Compound & Space group & Method & Volume [Å³/atom] & measured \\
\hline
C$_{4}$Cl$_{2}$Hg$_{2}$N$_{4}$Zn$_{3}$ & #21 & r2SCAN+rVV10 & 28.9 & - \\
Li3P & P6/mmm & r²SCAN & 19.8 & Li3P (P63/mmc): volume 14.63 Å³/atom (167 K, diffraction) \\
BeHPd$_{3}$ & #123 & r²SCAN & 10.9 & - \\
LuNbO$_{6}$Sr$_{2}$ double perovskite & - & r²SCAN & 13.8 & - \\
BaHNa$_{2}$Sb & #127 & r2SCAN+rVV10 & 27.0 & - \\
CdCl2·2H2O & C2/m & r2SCAN+D4 & 13.8 & - \\
ordered Cs$_{0.5}$Rb$_{0.5}$H & #123 & r²SCAN & 25.3 & - \\
Ga$_{2}$O$_{4}$Sr & #62 & r²SCAN & 11.0 & Ga2O4Sr (P21/c): volume 14.42 Å³/atom (diffraction) \\